γ-titanium aluminide (under an applied pressure of 20 GPa) was studied in DFT (LDA) (remark: without LO-TO splitting), where its highest zone-center phonon frequency equals 398 cm⁻¹.
rock-salt PbTe [Fm-3m] was studied in DFT-HSE06, where its calculated band gap equals 1.08 eV. Experiment gives it a band gap of 0.32 eV (rock salt, 300 K, earlier experiment).